Within r2SCAN, gallium(III) arsenate (C222_1) is found to have a volumetric mass density of 3.90 g/cm3, an energy relative to competing phases of 13 meV atom⁻¹ and an atomisation energy per atom of 4.48 eV atom⁻¹. Measurements on GaAsO4 (hexagonal, P3121) find a density of 4.2 g/cm³ (calculated from X-ray cell).
Ag2Ca3Sn3 (Cmcm) was studied in time-dependent r2SCAN, where its energy loss at the strongest EEL peak by time-dependent density functional theory equals 12.6 eV.
a ReV3(100) slab (Fm-3m) was studied in r2SCAN, where its surface formation energy equals 3.23 J/m2.
Within r2SCAN, an Au2Na2Sn(100) slab (C2/c) is found to have a work function Φ of 3.38 eV.
cesium dihydrogen phosphite (P2_1/c) was studied in r2SCAN, where its K0 equals 16 GPa.
Within r2SCAN, Te2ZnZr6 (P-62m) is found to have a G-modulus of 55 GPa and a Young's modulus E of 143 GPa.
Within r2SCAN, Al3La5Pt2 (Cmcm) is found to have a plasma energy ħω_p (r2SCAN) of 2.00 eV, a r2SCAN resistivity of a square wire of width 8 nm at 300 K of 198.4 μΩ cm, a r2SCAN electron-phonon resistivity at 77 K in the Ziman approximation of 44.13 μΩ cm, an electron mean free time in the Drude model at 300 K of 5.75 fs, a phonon-limited (1/ρ)(dρ/dT) at T = 300 K from r2SCAN of 0.346 % per K and a ρ_max/ρ_min over crystal directions in r2SCAN of 1.46.
Within r2SCAN, O8Sc2V3 (Cmc2_1) is found to have a volume of 11.2 A^3/atom.
BaCu2O4 (I4_1/a) was studied in r2SCAN+U, where its K0 equals 113 GPa.
Ni6SbZn (Fm-3m) was studied in G0W0@r2SCAN, where its inelastic lifetime τ of 2 eV electrons in the G0W0 approximation equals 6.2 fs, its inelastic mean free path (IMFP) of 2 eV electrons from G₀W₀ equals 5.0 nm, its inelastic mean free path (IMFP) of 5 eV electrons from G₀W₀ equals 1.8 nm, its inelastic lifetime τ of 2 eV holes in the G0W0 approximation equals 2.0 fs and its G0W0 hole inelastic mean free path at 2 eV equals 0.3 nm.
Within r2SCAN, Mo3Ru (Pm-3n) is found to have a majority-minus-minority spin polarisation of the current of 0.00 %, an ωp,min over all directions of 5.04 eV, an intraband plasma frequency maximised over crystal directions of 5.04 eV, a resistivity–mean free path product of 7.9 10⁻¹⁶ Ω m², a ρλ along the best axis of 7.9 10⁻¹⁶ Ω m² and a worst-axis ρλ product of 7.9 10⁻¹⁶ Ω m².
CdZnSeS (R3m) was studied in G0W0 with spin-orbit coupling, where its theoretical bandgap energy equals 1.86 eV. In experiments on Cd0.5Zn0.5S0.5Se0.5 (wurtzite, P63mc), the band gap is 2.45 eV (film, 300 K, optical transmission).
SmAlO3 (Pnma) was studied in r2SCAN (remark: with a line 90% as strong at 197 cm⁻¹), where its wavenumber of the most intense Raman band in the 120–400 cm⁻¹ region equals 306 cm⁻¹.
Al4Te2Se3 (C2/m) was studied in r2SCAN+rVV10, where its net magnetization equals 0.00 μB per atom.
Within r2SCAN, GdPd (Cmcm) is found to have a K0 of 85 GPa.
a CrN4Zn3(120) slab (Pmn2_1) (non-spin-polarized) was studied in r2SCAN, where its surface formation energy equals 1.13 J/m2.
Ho3O6V (R-3) was studied in r2SCAN+U (remark: 4f moments left out; the magnetic order is undecided), where its net magnetization equals 0.00 μB per atom.
rhombohedral elemental bismuth was studied in r2SCAN+rVV10, where its K0 equals 35 GPa. Measurements on Bi (R-3m) find a bulk modulus of 31.5 GPa (298 K, isothermal).
ScGe2 (Cmcm) was studied in Meep, on r2SCAN, where its contrast for dense lines and spaces on the mask equals 92.0 % and its mask-induced best-focus difference between two pitches equals 10.5 nm.
The (110) surface of Mg3HgS4 (P-43m) was studied in r2SCAN, where its surface formation energy equals 0.56 J/m2.
The (0001) surface of Sc5Te3 (P63/mcm) was studied in r2SCAN+rVV10, where its surface formation energy equals 0.92 J/m2.
Within r2SCAN, C2V5 (C2/c) is found to have a ΔHf of -0.45 eV atom⁻¹.
Within HSE06, uklonskovite (NaMg(SO4)F·2H2O) is found to have a theoretical bandgap energy of 7.05 eV.
Within HSEsol, CdCu2GeS2Te2 (C2) is found to have a volume of 23.3 A^3/atom.